Simulation summary

According to DFT (LDA), a two-dimensional structure of triclinic ZnPS3 (space group P-1, no. 2) (2-layer) has an ionization potential of 6.50 eV.
According to WC, a (11-20) slab of trigonal NbMoN (space group P3m1, no. 156) (slab thickness = 6.2 Å) has a density of states within about 0.2 eV of the Fermi level of 0.655 states/eV per atom.
At the DFT (LDA) level, a neutral Ag vacancy in orthorhombic Ag2SnSiTe4 (space group Fmm2, no. 42) (vs. pure elements, 32 atoms/cell) (remark: doubtful: it includes the strain energy of another functional's geometry) shows a formation energy of 0.17 eV.
At the PET-OMAD-S (machine-learned potential) level, monoclinic Rb2AuCuTe2 (space group C2/m, no. 12) shows a shear modulus (Hill average) of 5.88 GPa, a Young's modulus (Hill average) of 15.46 GPa, a Poisson's ratio (Hill average) of 0.315, a longitudinal speed of sound in a polycrystal of 2.085 km/s, a transverse speed of sound in a polycrystal of 1.084 km/s and an elastic Debye temperature of 107.5 K.
According to DFT-HSE06, the (100) surface of PdNiAu6 (space group I4/mmm) (10.1 Å film) (remark: doubtful) has a density of states within about 0.2 eV of the Fermi level of 0.233 states/eV per atom.
At the DFT-r2SCAN level, Cs2OsCl5Br (space group I4mm) (remark: doubtful: the cell's symmetry or starting geometry may have kept it from a lower structure) shows a density of states within about 0.4 eV of the Fermi level of 0.365 states/eV per atom and a spin polarisation near the Fermi level of -99.57 %.
According to DFT-r2SCAN, Ca2CdSb2 (space group Cmc21) has a volume of 30.0 Å³/atom. When Ca2CdSb2 (Pnma) is measured, the volume is 29.25 Å³/atom (120 K, diffraction).
At the EAM (force field) level, orthorhombic WAg (space group Cmme, no. 67) shows a volume of 17.0 Å³/atom.
According to DFT-r2SCAN, a (100) slab of tetragonal NiAlNO (space group P4/nmm, no. 129) (slab thickness = 3.5 Å) has an electron affinity of 4.35 eV.
At the DFT-HSE06 level, TiNb2 (space group I4/mmm) shows a calculated band gap of 0.00 eV.
At the DFT-PBEsol level, Fe at the Zr position in monoclinic ZrGeO4 (zirconium orthogermanate) (space group C2/c, no. 15) (1/4 substitution) (remark: doubtful: it relaxed to a cell whose proportions differ from the given one's by over 8%) shows a net spin moment of the cell of 4 μB and a largest spin moment on one atom of 3.302 μB.
At the DFT-r2SCAN level, a (010) slab of monoclinic Sc5MoN6 (space group C2/m, no. 12) (slab thickness = 4.7 Å) shows a surface energy of 2.94 J/m2.